C6F8 (P21/c): theory against experiment

Volume: calculated: r2SCAN+D4 12.34 Å³/atom | lab: 12.88 Å³/atom (100 K, diffraction)